First-principles data

Experiment gives CuI (F-43m) a hole mass of 1.4 m_e (γ). zinc-blende CuI was studied in DFT (PBE), where its hole effective mass (harmonic mean over directions) equals 0.426 m0. Experimentally, Mo (Im-3m) has a product of resistivity and mean free path of 7.7 10⁻¹⁶ Ω m² (film, 295 K, by Fuchs' model, Fuchs-Sondheimer fit of resistivity against thickness). Experimentally, unstrained Mo (Im-3m) has a plasma energy of 7.2 eV (295 K, Drude fit), a plasma energy of 7.5 eV and a plasma energy of 7.46 eV (Drude fit by eye to infrared optical constants). Mo in Im-3m (+3% uniaxial strain along [111], other dimensions held) was studied in revPBE, where its density of states within about 0.2 eV of the Fermi energy equals 0.644 states/eV per atom, its avg. Fermi velocity vF equals 7.605 10⁵ m/s, its direction-averaged ωp equals 8.132 eV, its ħω_p,ab equals 8.112 eV, its intraband plasma frequency ωp (E ∥ c) equals 8.173 eV and its direction-averaged ρλ equals 6.419 10⁻¹⁶ Ω m². TiTaWC3 in I4mm, no. 107 was studied in PET-OMat-S (machine-learned potential), where its stiffness matrix element C44 equals 143.9 GPa, its VRH Poisson's ratio equals 0.264, its speed of sound (longitudinal, polycrystalline) equals 6.882 km s⁻¹, its aggregate shear-wave velocity VS equals 3.896 km s⁻¹ and its Debye temperature ΘD from the average sound velocity equals 586.1 K. Measurements on Ag (P63/mmc) find a volume of 18.04 Å³/atom (diffraction). 4H-Ag in P63/mmc (started as P63/mmc) was studied in DFT (PBE), where its atomic volume equals 17.8 Å³/atom. In2AlP2Sb in I-4m2, no. 119 was studied in DFT (PBEsol) (remark: without LO-TO splitting), where its highest Γ-point phonon frequency equals 378 cm^-1. Mo3Al in Pm-3m was studied in vdW-DF2, where its density of states within about 0.2 eV of the Fermi energy equals 0.870 states/eV per atom and its avg. Fermi velocity vF equals 4.061 10⁵ m/s. AgAl in I41/amd, no. 141 was studied in r2SCAN meta-GGA, where its density of states within about 0.2 eV of the Fermi energy equals 0.338 states/eV per atom and its avg. Fermi velocity vF equals 10.13 10⁵ m/s. GaBP2 in P3m1, no. 156 was studied in DFT (PBEsol), where its atomic volume equals 15.6 Å³/atom. Within DFT (PBEsol), Cd2BeSeTe2 in I-4m2 (remark: doubtful) is found to have an average high-frequency dielectric constant of 8.284 and a polarization-averaged long-wavelength refractive index of 2.878. Cd2SSe in P-4m2 (-2.4% biaxial strain in the (001) plane, other dimensions held) was studied in revTPSS, where its hole effective mass (harmonic mean over directions) equals 0.244 m0, its strain-induced change in total energy equals 12.20 meV per atom and its mean in-plane normal stress in the tension-positive convention equals -2.917 GPa. When unstrained MgO (Fm-3m) is measured, the band gap is 7.7 eV (direct, optical). MgO in Fm-3m, no. 225 (+4.5% shear strain between [110] and [001]) was studied in PBE0@PBE, where its calculated direct band gap equals 6.965 eV. PtAuCu6 in Fm-3m, no. 225 was studied in revPBE, where its density of states within about 0.4 eV of the Fermi energy equals 0.270 states/eV per atom. MgLi2 in Fd-3m, no. 227 was studied in DFT (PBEsol), where its atomic volume equals 19.7 Å³/atom. rock-salt BaS was studied in DFT (PBE), where its electron band mass equals 0.44 m0. As measured, ZnTe (P63mc) has a band gap of 2.3 eV (nanostructure, micro-photoluminescence of single nanowires at room temperature). hexagonal ZnTe in P63mc, no. 186 was studied in DFT (PBEsol), where its calculated energy band gap equals 1.27 eV. Experiment gives unstrained Li3N (alpha, hexagonal, P6/mmm) a Debye temperature of 670 K (single crystal, calorimetric, heat-pulse relaxation calorimetry). beta-Li3N in P63/mmc (-1.5% uniaxial strain along [1-100]) was studied in DFT (PBEsol), where its speed of sound (longitudinal, polycrystalline) equals 8.891 km s⁻¹, its aggregate shear-wave velocity VS equals 5.345 km s⁻¹ and its Debye temperature ΘD from the average sound velocity equals 867.4 K. When AlP (F-43m) is measured, the density is 2.42 g/cm³. Within DFT (PBEsol), AlP in I-4m2, no. 119 is found to have a calculated density of 2.355 g/cm3, an average nearest-neighbour interatomic distance of 2.367 Å and an average distance from Al to its 4 nearest neighbors of 2.367 Å. Within PET-OMAD-S (machine-learned potential), Ba4TeSe3 in Pm-3m, no. 221 is found to have an atomic volume of 37.1 Å³/atom. rock-salt HfC in Fm-3m, no. 225 was studied in RPBE+SOC, where its calculated energy band gap equals 0.00 eV. Within DFT (PBEsol), TlSbO3 in R-3, no. 148 is found to have a lowest zone-centre optic mode frequency (negative when imaginary) of 54.77 cm^-1. Ti2CuAl in P4/mmm, no. 123 was studied in DFT (PBEsol), where its room-temperature resistivity equals 28.8 μΩ·cm. TiCoAs in F-43m, no. 216 (on the lattice of TiCoSb) was studied in WC, where its net magnetization equals 0.00 μB/atom. In experiments on unstrained AlAs (F-43m), the band gap is 2.17 eV (300 K). zinc-blende AlAs in F-43m, no. 216 (-1% uniaxial strain along [001]) was studied in GW (G0W0 from PBE), where its calculated energy band gap equals 1.93 eV. Within GW (G0W0 from PBE), LiBGeO4 in I-4, no. 82 is found to have a calculated direct band gap of 7.791 eV. rock-salt LaS was studied in DFT (PBEsol), where its e-ph coupling constant equals 0.345 and its electron mean free path at 300 K equals 8.119 nm. Experimentally, BN (zinc blende, F-43m) at ambient pressure has a bulk modulus of 400 GPa (300 K). BN in F-43m, no. 216 (at 6 GPa) was studied in DFT (PBEsol), where its bulk modulus B0 equals 407 GPa. TiHfCN in P3m1, no. 156 was studied in DFT (PBEsol), where its room-temperature resistivity equals 33.2 μΩ·cm. Within r2SCAN meta-GGA, α-Pt2Si (at 5 GPa) is found to have a density of states within about 0.2 eV of the Fermi energy of 0.238 states/eV per atom and an avg. Fermi velocity vF of 10.98 10⁵ m/s. In experiments on Lu (P63/mmc), the volume is 29.69 Å³/atom (diffraction). Within PET-OMat-S (machine-learned potential), Lu in P63/mmc is found to have an atomic volume of 29.5 Å³/atom. Measurements on Sc (P63/mmc) find a C33 of 105.1 GPa (α, close-packed hexagonal, single crystal, 300 K) and a C44 of 27.7 GPa (α, hcp, 300 K). Within DFT (PBEsol), hcp Sc is found to have a stiffness matrix element C33 of 105.7 GPa, a stiffness matrix element C44 of 32.57 GPa, a direction-averaged ωp of 3.935 eV, a ħω_p,ab of 3.218 eV, an intraband plasma frequency ωp (E ∥ c) of 5.074 eV and a direction-averaged ρλ of 8.749 10⁻¹⁶ Ω m². ScGaAl2N4 in P-42m, no. 111 (+1.2% biaxial strain in the (001) plane) was studied in DFT (PBEsol), where its lattice constant a equals 4.565 Å, its unit-cell edge length c equals 4.493 Å, its calculated density equals 3.985 g/cm3, its average nearest-neighbour interatomic distance equals 1.944 Å, its shortest Al nearest-neighbour distance equals 1.920 Å and its maximum first-shell bond length around aluminum equals 1.920 Å. In experiments on unstrained Ca2ZnN2 (I4/mmm), the volume is 16.26 Å³/atom (diffraction). Within PET-MAD-S 1.6 (machine-learned potential), Ca2ZnN2 in I4/mmm, no. 139 (+1.6% biaxial strain in the (001) plane) is found to have an atomic volume of 16.4 Å³/atom.